Calculated properties

SiI3At (space group Pmn21, no. 31) by PET-MAD-S 1.6+D3(BJ) (machine-learned potential) -> cell volume per atom 43 Å³ per atom
L12 TiAl3 (space group Pm-3m) by rSCAN -> cell volume per atom 15 Å³ per atom
NaTlHg2Sb2 (space group P-3m1) by DFT (PBEsol) -> cell volume per atom 28 Å³ per atom
Ga2Al2B3N7 (space group R3m) by DFT (PBEsol) -> cell volume per atom 9 Å³ per atom
WV2O6 (space group P42/mnm), -0.75% uniaxial strain along [100] by PET-OMat-S (machine-learned potential) -> cell volume per atom 11 Å³ per atom; vs measured: unstrained WV2O6 (P42/mnm): volume 10.55 Å³/atom (diffraction)
Rh3Ti2Y2 (space group R-3m, no. 166) by BEEF-vdW -> cell volume per atom 20 Å³ per atom
BiCuO2 (space group P21/m, no. 11), under biaxial strain of -2.25% in the (001) plane by PET-OMAD-S (machine-learned potential) -> cell volume per atom 16 Å³ per atom
ordered MoS0.5Se1.5 (space group P3m1, no. 156), under biaxial strain of +3% in the (0001) plane by PET-OMat-S+D3(BJ) (machine-learned potential) -> cell volume per atom 20 Å³ per atom